DFT results

compound, symmetry, case, method, remark, result, measured
BaCaBr4, P2/c, -, r²SCAN+rVV10, -, bulk modulus 26 GPa, -
orthorhombic NbPd2, Immm, (013) surface, r2SCAN meta-GGA, -, work function 4.55 eV, -
monoclinic Y3Te2Se2, C2/m, -, "the Boltzmann equation for a metal (r²SCAN, scaled by Ziman's formula, with PBEsol's spin-orbit correction)", -, "phonon-limited resistivity at 77 K by Ziman's formula in r2SCAN, with any correction for spin-orbit coupling 7.41 μΩ cm", -
orthorhombic Sr2Au3As, Imm2, (120) surface, r2SCAN meta-GGA, -, surface energy 0.71 J/m², -
MgCN2, R-3m, temperature: 300, HSE06 hybrid DFT, -, lattice thermal conductivity in its best direction at 300 K by the Boltzmann equation in HSE06 26.03 W/(m K); mean lattice thermal conductivity with one isotope of each element at 300 K by the Boltzmann equation in HSE06 22.29 W/(m K); share of the heat-carrying phonons' scattering that is by four-phonon collisions at 300 K by the Boltzmann equation in HSE06 27.7 %; free path beyond which half of the heat is carried at 300 K by the Boltzmann equation in HSE06 19.7 nm; lattice thermal conductivity along a at 300 K by the Boltzmann equation in HSE06 19.36 W/(m K); lattice thermal conductivity along b at 300 K by the Boltzmann equation in HSE06 19.36 W/(m K), -
CaBi2Te4, R-3m, -, vdW-DF3-opt2, -, formation energy -0.62 eV per atom, -
cubic MnSc2O4, Fd-3m, -, "r²SCAN+U, Reuss's bound at 300 K", -, Reuss bulk modulus at 300 K by r2SCAN+U 152.3 GPa, -
C15 Laves phase BaRh2, -, -, r2SCAN meta-GGA, -, volume 20.2 Å³ per atom, -
orthorhombic Ta4SiC2, Cmcm, -, "Eliashberg theory (on r²SCAN's linear response, with PBEsol's spin-orbit correction)", -, "product of λ and the phonons' mean square energy in r2SCAN, with any correction for spin-orbit coupling 460 meV²; logarithmic mean energy of the phonons that couple in r2SCAN, with any correction for spin-orbit coupling 18.0 meV", -
orthorhombic Ga3PSe3, Pmn21, (110) surface, r²SCAN+rVV10, -, surface energy 0.63 J/m², -
Rh3Tl2S2, R-3m, -, r2SCAN meta-GGA, -, computed band gap 0.00 eV, -
kotoite-type Mg3(BO3)2, -, -, "HSE06, without spin-orbit coupling", -, computed band gap in the photodiode 7.27 eV, -
γ-Ca2SiO4, Pnma, -, r²SCAN+rVV10, -, shear modulus 53 GPa; Young's modulus 136 GPa, Ca2SiO4 (phase not stated): Young's modulus 140 GPa
rhombohedral ErNi3Al9, R32, -, r2SCAN meta-GGA, -, width of the hyperbolic range of photon energy 0.00 eV; chroma C* 4; lightness L* 77; redness a* 0.00; yellowness b* -4; least plasma energy over polarisations 3.22 eV, -
tetragonal Zn2GeSiP4, I-4, -, HSE06 hybrid DFT, -, computed least direct gap 2.07 eV; computed band gap with spin-orbit coupling 1.87 eV, -
orthorhombic Sr2CuCoN2, Pmmm, gap: HSE06, an index that was given by hand, with an index that was given by hand, mask's difference in best focus between two pitches 13.8 nm; thickness for an optical density of 3 at 193 nm 113 nm; contrast of the mask's dense lines 96.7 %; film's refractive index n at 193 nm 1.00; film's extinction coefficient k at 193 nm 0.98, -
orthorhombic BaNi5Sb3, Cmcm, -, "Meep, on r²SCAN", -, wire-grid extinction ratio at 365 nm 15.9 dB; wire-grid transmittance at 365 nm 66 %, -
orthorhombic Na3Pd2O4, Cmcm, -, "r²SCAN with the gap of HSE06, with independent particles", -, film's extinction coefficient k at 193 nm 1.24; film's refractive index n at 193 nm 1.96; thickness for an optical density of 3 at 193 nm 85 nm, -
monoclinic CaCdSi2P4, C2, -, r2SCAN meta-GGA, -, density 3.20 g/cm³; cohesive energy 3.74 eV/atom, -
zinc-blende BeO, -, temperature: 300, "Boltzmann equation in PET-MAD, on a structure that the potential relaxed and DFT didn't", -, share of the lattice thermal conductivity that is tunnelling between modes at 300 K by the Boltzmann equation in a learned potential 0.00 %; share of the heat-carrying phonons' scattering that is by four-phonon collisions at 300 K by the Boltzmann equation in a learned potential 4.0 %; free path beyond which half of the heat is carried at 300 K by the Boltzmann equation in a learned potential 70.4 nm; lattice thermal conductivity along a at 300 K by the Boltzmann equation in a learned potential 275.01 W/(m K); lattice thermal conductivity along b at 300 K by the Boltzmann equation in a learned potential 275.01 W/(m K); lattice thermal conductivity along c at 300 K by the Boltzmann equation in a learned potential 275.01 W/(m K), "BeO (P63mc): thermal conductivity 370 W/(m K) (300 K); BeO (bromellite, P63mc): thermal conductivity 370 W/(m K) (in the basal plane)"
triclinic BaBiBS4, P-1, (101) surface, r2SCAN meta-GGA, -, surface energy 0.21 J/m², -
monoclinic Sc2ZrTe4, C2/m, -, r²SCAN+rVV10, -, density 5.82 g/cm³; energy above competing phases 30 meV/atom; cohesive energy 4.80 eV/atom; states at Fermi level 0.23 per eV per atom, -
Ni7Zn6Ge2, Fd-3m, "(311) surface, no spin", r2SCAN meta-GGA, -, surface energy 1.73 J/m², -
monoclinic LaY7O12, C2/c, (21-1) surface, r2SCAN meta-GGA, -, surface energy 1.00 J/m², -